crystal  symmetry  case  theory  remark  result  experiment
M'-type YTaO4  -  -  PBEsol  -  calculated E_g 3.97 eV  band gap = 5.1 eV (powder, absorption edge and luminescence excitation)
GaSb2Se  C2/m  started as P-1  r²SCAN  doubtful: it relaxed to a cell whose proportions differ from the given one's by over 8%  calculated E_g 0.25 eV  -
anatase HfO2  -  -  MACE-MPA-0 (machine-learned potential)  -  formation energy per atom -3.73 eV/atom  HfO2 (monoclinic, P21/c): formation enthalpy = -1140 kJ/mol (298 K)
Rh2MnIn  P4/mmm  -  r²SCAN  -  elastic tensor component C12 129.5 GPa; elastic tensor component C13 135.6 GPa; elastic tensor component C33 258.9 GPa; elastic tensor component C44 103.8 GPa; largest atomic spin magnetic moment 3.980 μB; Hill-averaged Poisson ratio 0.292  -
Fe2Al3  P-3m1  -  PBEsol+SOC  not the ground state  net magnetization 0.65 μ_B/atom  -
Ti6CoPt  I4/mmm  -2% biaxial strain in the (001) plane  PBEsol  doubtful: the average over energy may be far from the value at the Fermi level itself, and can even change the other way  DOS near E_F (about ±0.2 eV) 1.185 states/eV per atom  -
SiHF3  P63  at 8 GPa  HSE06+BSE  -  exciton binding energy (lowest direct state) 2.498 eV; optical gap (lowest bright exciton) 8.071 eV; refractive index at 589 nm including excitonic effects 1.542  -
LuScP2  R-3m  -  r²SCAN  -  formation energy per atom -1.74 eV/atom  -
La2Cu2AlGa5  Amm2  -1.2% uniaxial strain along [001]  r²SCAN  -  unit-cell parameter a 6.103 Å; lattice constant b 6.094 Å; cell length c 10.27 Å; theoretical density 6.790 g/cc; average nearest-neighbour interatomic distance 2.583 Å; shortest bond length from Al to its first coordination sphere 2.407 Å  -
Cs2NaTa3O9  P-3m1  -  DD-PBE0  -  calculated E_g 3.31 eV  -
Fe2PdMn6  C2/m  +1.6% biaxial strain in the (001) plane, other dimensions held  PBEsol  not the ground state; doubtful  DOS near E_F (about ±0.2 eV) 1.219 states/eV per atom; spin polarisation in the vicinity of the Fermi level 4.11 %; largest atomic spin magnetic moment 2.249 μB; strain energy per atom 8.542 meV atom⁻¹; avg. in-plane stress (+ = tension) 7.366 GPa  -
La4Y3AlO12  P-1  +2.4% biaxial strain in the (100) plane, other dimensions held  evGW@r2SCAN  -  calculated minimum vertical band gap 7.973 eV  -
Ca2ReO4  I4/mmm  on the lattice of Ca2MnO4  TASK  -  DOS near E_F (about ±0.2 eV) 0.207 states/eV per atom  -
C2GeSi  R3m  at 8 GPa  rev-vdW-DF2  -  average volume per atom 11.3 Å³ per atom  -
NiPtGe2  P21/m  on the lattice of CoNiGe2  PBEsol  -  calculated E_g 0.00 eV  -
Au2Pt7  P-31m  -  MACE-MPA-0 (machine-learned potential)  -  elastic tensor component C44 36.21 GPa; Hill-averaged Poisson ratio 0.403; polycrystalline P-wave velocity 3.729 km s⁻¹; shear sound speed (polycrystalline) 1.504 km s⁻¹; Debye temperature from elastic constants 200.7 K  -
InGa4PSb4  I-4  on the lattice of InAl4PSb4  HSE06  -  calculated E_g 0.80 eV  -
RbLiHfF6  P312  -  vdW-DF-C09  -  wavenumber of the lowest-lying optical phonon at the Brillouin zone centre (negative if imaginary) 59.29 cm⁻¹  -
Hf2VS6  R-3  -3% biaxial strain in the (0001) plane  rev-vdW-DF2  -  DOS near E_F (about ±0.2 eV) 0.457 states/eV per atom; spin polarisation in the vicinity of the Fermi level 86.06 %; largest atomic spin magnetic moment 0.963 μB; strain energy per atom 19.26 meV atom⁻¹; avg. in-plane stress (+ = tension) -5.195 GPa  -
BaEuAg2Cu2Ge4  C222  -  HISS  -  DOS near E_F (about ±0.2 eV) 0.291 states/eV per atom; spin polarisation in the vicinity of the Fermi level 0.49 %; largest atomic spin magnetic moment 6.968 μB  -
CsZnP  P-6m2  -  optB88-vdW  -  calculated minimum vertical band gap 0.927 eV  -
AgAlFBr3  P1  -  BLYP  doubtful: it includes the strain energy of another functional's geometry  formation energy per atom -1.48 eV/atom  -
HfMnPt2  P4/mmm  -  PET-OMat-S (machine-learned potential)  -  average volume per atom 15.9 Å³ per atom  -
Sr2Mg2SiGe  Ima2  -  vdW-DF-cx  doubtful: it includes the strain energy of another functional's geometry  energy per atom referenced to the P4mm atomic arrangement -0.067 meV atom⁻¹  -